Simulation summary

With HSE06, we obtain for triclinic Hf₂Pt₂ZnHg [P-1] a computed energy gap of 0.0 eV.

Calculations on ScInAl2N4 [P2/m] (-1% biaxial strain in the (001) plane) with HSE06 yield a computed energy gap of 3.1 eV.

Calculations on monoclinic Cd₃N₂ (cadmium nitride) [C2/m] (constrained to the Ca₃N₂ lattice) with HSEsol yield a computed energy gap of 0.0 eV.

With r2SCAN+rVV10, we obtain for Zn2SSe [Pmc21] a computed energy gap of 2.2 eV.

With mTASK, we obtain for CuAu-ordered copper indium disulfide [P-4m2] a computed energy gap of 0.9 eV. In the lab, CuInS2 (chalcopyrite, I-42d) shows a band gap of 1.6 eV (single crystal, optical absorption).

Calculations on tetragonal Rh₂Cu₃ [I4/mmm] (pressure: 16 GPa) with HISS (remark: doubtful: it relaxed to a cell whose proportions differ from the given one's by over 8%) yield a computed energy gap of 0.0 eV.

With PBEsol, we obtain for monoclinic Zn₂Si₂P₃As [C2] a computed energy gap of 1.1 eV.

With HSE06, we obtain for orthorhombic TiPdCu₂ [Pmmn] a computed energy gap of 0.0 eV.